formula  symmetry  system  theory  remark  computed Eg [eV]  experiment
MgMnSn2H6  Amm2, #38  -  GGA-PBE  -  0.00  -
thallium arsenic selenide  R3m, #160  -  PBE0@PBE  -  1.90  band gap = 1.3 eV
Zn2InAl3O8  Cm, #8  -3% biaxial strain parallel to (010)  r²SCAN  -  2.80  -
Bi4S3Te3  R3m, #160  -  PBE+D3(BJ)  -  0.29  Bi2Te1.5S1.5 (alloy, R-3m): band gap = 0.2 eV (ARPES at 10-80 K)
silica  P213, #198  -  PBE0@PBE  -  8.17  SiO2 (quartz, P3121): band gap = 9.0 eV (approximate)
AgCuAuSn  F-43m, #216  -  GGA-PBEsol  -  0.00  -
SrLa  Cmmm  -  r²SCAN  -  0.00  -
SnO2  P3121  at 5 GPa  PBEsol0  -  3.58  SnO2 (rutile, P42/mnm) at ambient pressure: band gap = 3.54 eV (298 K, direct)
HgZnS2  P3m1, #156  at a pressure of 8 GPa  HSE  -  0.80  -
TaVS5  Pmm2  -  GGA-PBEsol  doubtful: it relaxed to a cell whose proportions differ from the given one's by over 8%  0.33  -
MgCdCl4  P2/m, #10  -  PBEsol+D3  -  3.82  -
Co5Ni2SiGe3  P-6m2, #187  at a pressure of 12 GPa  GGA-PBE  -  0.00  -
K2TaBiO6  Fm-3m, #225  -  GW (G0W0@PBE)  -  1.92  -
KSrCO3F  P-6m2, #187  uniaxial [0001] strain of +4.5%, laterally clamped  HSE06@PBE  -  5.81  unstrained KSrCO3F (P-6m2): optical gap = 6.36 eV (single crystal, UV transmission cut-off wavelength)
ScB3N4  Amm2, #38  with the lattice vectors of AlB3N4  DFT-LDA  -  0.00  -
KLaZr2O6  Amm2, #38  -  HSE06@PBE  -  5.20  -
TaSn2S3Se3  P3m1, #156  at a pressure of 0.5 GPa  GGA-PBE  -  0.00  -
W3Cu  P2/m  -  GGA-PBE  -  0.00  -
KLiTaNbO6  C2  -  HSE06@PBE  -  5.66  -
NbCo6Ge6  P6/mmm  -  PW91  -  0.00  -
NaInO2  R-3m  -  GW (G0W0@PBE)  -  1.75  NaInO2 (rhombohedral delafossite, R-3m): band gap = 3.9 eV (powder, diffuse reflectance spectroscopy)
Ta2W3N5  Cm, #8  ε_biax = +3% in the (010) plane, all other strains zero  r²SCAN  -  0.00  -
Be4Se3S  P-43m  -  DFT-LDA  -  2.59  -
SnMoO5  Amm2, #38  at a pressure of 10 GPa  GGA-PBEsol  -  0.00  -